## AuPt<sub>2</sub>Cs [No. 194]
r2SCAN results
cell volume per atom: 29 Å^3/atom

## GaCd<sub>2</sub>BiO<sub>6</sub> [No. 146]
HSE06 results
calculated energy band gap: 1.1 eV

## Cu<sub>2</sub>NiCa<sub>3</sub> [No. 63]
PBE results
magnetic moment per atom: 0.0 μB/atom

## Ca<sub>2</sub>PO<sub>4</sub>I [No. 57]
r2SCAN results
self-trapping energy of the hole polaron: 0.48 eV
energy of the self-trapped hole level above the valence band maximum: 1.58 eV

## YHCl [No. 166]
vdW-DF-cx results
crystallographic density D<sub>x</sub>: 3.79 g/cm3
E<sub>compound</sub> − E<sub>competing</sub> phases: -78 meV/atom
density of states at the Fermi energy: 0.19 per eV per atom

## AlAsO<sub>4</sub> (aluminum orthoarsenate) [No. 63]
PBEsol results
cell volume per atom: 11 Å^3/atom
lab value: AlAsO4 (P3121): volume = 13.68 Å³/atom (diffraction)

## BP doped to 10^16.7 cm⁻³ with silicon, grown at 825 °C in 10^0 bar of hydrogen with the anion chemical potential a fraction 0 of the way from the anion-poor to the anion-rich limit, and subsequently annealed at 600 °C
Our DFT code (r2SCAN) results
base-10 logarithm of the hole concentration per cm³: 16.66
supersaturation Δμ: -0.652 eV

## Bi<sub>2</sub>KF<sub>7</sub> [No. 166]
r2SCAN results
crystallographic density D<sub>x</sub>: 5.79 g/cm3
E<sub>compound</sub> − E<sub>competing</sub> phases: 49 meV/atom
atomisation energy per atom: 3.81 eV per atom

## ZIF(Cd) with Cl at ligand site 2 and H at sites 4 and 5
Our DFT code (PBE-D4) results
bulk modulus under uniform strain: 4.76 GPa
ε(0): 2.08
mass per unit volume: 1.06 g/cm3

## diamond (C), doped with 10^19.7 cm⁻³ B, grown at 1700 °C
Our DFT code (r2SCAN) results
base-10 logarithm of the hole concentration per cm³: 18.85
log10 of the solubility limit in cm⁻³: 20.28
supersaturation Δμ: -0.534 eV

## In<sub>3</sub>Ni<sub>2</sub> [No. 164]
r2SCAN results
cell volume per atom: 18 Å^3/atom
lab value: volume = 17.65 Å³/atom (diffraction)

## GaYS<sub>2</sub> [No. 166]
r2SCAN results
crystallographic density D<sub>x</sub>: 3.86 g/cm3
E<sub>compound</sub> − E<sub>competing</sub> phases: 175 meV/atom
atomisation energy per atom: 4.74 eV per atom

## NaLiCO<sub>3</sub> (sodium lithium carbonate) [No. 12]
r2SCAN results
magnetic moment per atom: 0.0 μB/atom

## Sn<sub>3</sub>Pd [No. 64]
r2SCAN+rVV10 results
magnetic moment per atom: 0.0 μB/atom

## AlVNi<sub>2</sub> [No. 225]
r2SCAN results
formation enthalpy: -0.4 eV per atom

## CsPt2Zn2 [I4/mmm], (001) surface
r2SCAN+rVV10 results
E<sub>vac</sub> − E<sub>F</sub>: 1.8 eV

## Zr4Cu7Al4 [Pm]
r2SCAN results
cell volume per atom: 16 Å^3/atom

## rock salt lanthanum monosulphide [No. 225]
r2SCAN results
calculated energy band gap: 0.0 eV
lab value: band gap = 0 eV (a metal, no gap)

## CuSrSi [No. 194]
r2SCAN+rVV10 results
calculated energy band gap: 0.0 eV

## H|Si4|CN at +1.5% strain with 17×10¹² electrons per cm²
r2SCAN results
ΔE<sub>g</sub> (Stark): -56 meV
gate bias (V<sub>G</sub>): 2.11 V
capacitive effective thickness: 1.73 nm

## BaHg2BeS4 [I222]
r2SCAN+rVV10 results
crystallographic density D<sub>x</sub>: 6.03 g/cm3
atomisation energy per atom: 3.52 eV per atom

## Hf<sub>2</sub>Te [No. 139], (112) surface plane
r2SCAN+rVV10 results
E<sub>vac</sub> − E<sub>F</sub>: 3.8 eV

## rutile-type iron dioxide, (110) surface plane
the study of adsorption in HSE06+D4 (starting from r2SCAN's structures) results
energy of adsorption of H<sub>2</sub>O from the D4-corrected HSE06 hybrid functional: -0.93 eV

## Au<sub>5</sub>Ba<sub>4</sub>Rb [No. 63], (010) surface plane
PBE results
surface energy γ: 0.1 J/m2

## LiPaO3 [I41/amd]
HSE06 results
calculated minimum direct energy gap: 4.37 eV

## Y4Sb3 [I-43d], (110) surface
PBE results
surface energy γ: 1.0 J/m2

## AlGdSi [No. 187]
r2SCAN results
magnetic moment per atom: 0.0 μB/atom

## ZnPbF<sub>6</sub> [No. 148]
r2SCAN's harmonic phonons results
ΔE<sub>g</sub>(ZPR) at fixed lattice constants with r²SCAN phonons: -614 meV
band gap renormalization at 300 K (fixed lattice, r2SCAN phonons): -884 meV

## Zn<sub>3</sub>S<sub>2</sub>Cl<sub>2</sub> [No. 8]
HSE06 results
calculated energy band gap: 3.6 eV

## CsAsO<sub>2</sub> (caesium metaarsenite) [No. 57]
r2SCAN+rVV10 results
calculated energy band gap: 4.2 eV

## Si, doped with 10^17.15 cm⁻³ Ga, grown at 600 °C
VASP (PBEsol with hybrid band edges) results
base-10 logarithm of the hole concentration per cm³: 17.12

## CsRh2AsP [No. 107]
PBE results
crystallographic density D<sub>x</sub>: 6.25 g/cm3
E<sub>compound</sub> − E<sub>competing</sub> phases: -7 meV/atom
atomisation energy per atom: 4.43 eV per atom
density of states at the Fermi energy: 0.31 per eV per atom